Calculated properties

| Crystal | Symmetry | System | Method | Remark | Result | experiment |
|---|---|---|---|---|---|---|
| Pd3 Pt1 Ti4 | Fmm2 | - | GGA-PBEsol | - | ΔH_f -0.67 eV per atom | - |
| Fe6CoPd2Ni3 | P4mm | - | GGA-PBEsol | - | mean atomic volume 11.6 Å3/atom | - |
| Al1 As3 Ga4 P2 | Imm2 | - | r2SCAN+rVV10 | - | harmonic average of the effective mass of holes over crystal directions 0.211 m0; median optical excitation energy 4.676 eV | - |
| Cd1 Pd7 | Fm-3m | -1.2% (110) biaxial strain | PET-OMat-S (machine-learned potential) | - | total energy per atom referenced to zero strain 3.036 meV per atom; mean in-plane stress (negative in compression) -2.547 GPa | - |
| Al5 As3 B3 Sb5 | R3m | - | GGA-PBEsol | - | mean atomic volume 22.6 Å3/atom | - |
| AuCuBi2O2S2 | P-4m2 | - | rev-vdW-DF2 | - | calculated energy gap 0.28 eV | - |
| Al1 N6 W5 | P3m1 | - | GGA-PBEsol | - | bulk modulus 296 GPa | - |
| lead telluride (PbTe) | P63/mmc | uniaxially strained by +2% along [0001] | HSE06+BSE | - | median optical excitation energy 2.393 eV | - |
| Cd1 H6 Sr2 | P-3m1 | in the Sr2MgH6 lattice | r²SCAN | - | elastic Debye temperature θ_D 421.7 K | - |
| As1 Se1 Ta1 | Immm | - | HSE06 | - | mean atomic volume 18.6 Å3/atom | - |
| Y3Cr5O12 | Ia-3d | - | rev-vdW-DF2+U | - | highest spin moment of any atom 2.943 μ_B | - |
| H2 N1 Tl1 | P21/m | +0.5% (001) biaxial strain | r2SCAN+rVV10 | - | average electron effective mass 0.33 m0 | - |
| HfTiW2Si4 | Pmmm | - | HSE06 | - | electronic density of states near the Fermi level (within about 0.2 eV) 0.405 states/eV per atom | - |
| Cs2 Li4 O6 W1 | P-3m1 | - | r²SCAN | - | mean atomic volume 13.3 Å3/atom | - |
| C5FeO5 | C2/c | -2% biaxial strain in the (001) plane | LDA | doubtful | average electron effective mass 5.23 m0 | - |
| RbFeCl3 | Pm-3m | - | r²SCAN | - | electronic density of states near the Fermi level (within about 0.4 eV) 0.832 states/eV per atom; VRH shear modulus G 21.96 GPa; aggregate Young's modulus Y (VRH) 55.58 GPa; highest spin moment of any atom 3.526 μ_B; Poisson's ratio (Voigt–Reuss–Hill average) 0.266; polycrystalline longitudinal elastic wave velocity v_l 4.479 km/s | RbFeCl3 (P63/mmc): ordered moment 2 μB (for Fe, 1.6 K, neutron powder diffraction) |
| VReTe4 | Cm | at 4 GPa | r2SCAN+D3(BJ) | - | electronic density of states near the Fermi level (within about 0.2 eV) 0.406 states/eV per atom | - |
| Ag3 Cd1 | P63/mmc | +1.5% (0001) biaxial strain | r²SCAN | - | mean atomic volume 18.2 Å3/atom | - |
| rock-salt CsH | Fm-3m | - | HSE06@PBE | - | calculated energy gap 3.16 eV | band gap 4.4 eV (at zero pressure) |
| bismuth indate (BiInO3) | Pna21 | uniaxially strained by +1.6% along [010] | GGA-PBEsol | - | calculated energy gap 2.82 eV | - |
| Y2O3 | R-3c | - | SevenNet-0 (machine-learned potential) | - | ΔH_f -3.54 eV per atom | Y2O3 (Ia-3): formation enthalpy -1907 kJ/mol (298 K) |
| Al1 Cu4 In1 S6 | Cm | uniaxially strained by +1% along [001] | GGA-PBEsol | - | electronic density of states near the Fermi level (within about 0.4 eV) 0.496 states/eV per atom; total energy per atom referenced to zero strain 0.450 meV per atom; uniaxial stress (tension positive) 0.767 GPa | - |
| Au2Ag3 | P2/m | - | EAM (force field) | - | VRH shear modulus G 33.51 GPa; aggregate Young's modulus Y (VRH) 92.15 GPa; relative energy E_rel (reference: R-3m structure) 5.14 meV per atom; Poisson's ratio (Voigt–Reuss–Hill average) 0.375; polycrystalline longitudinal elastic wave velocity v_l 3.440 km/s; v_t (polycrystal) 1.537 km/s | - |
| Fe1 Li1 Nb1 Sn1 | F-43m | +0.5% (001) biaxial strain | GGA-PBEsol | - | mean atomic volume 14.2 Å3/atom | - |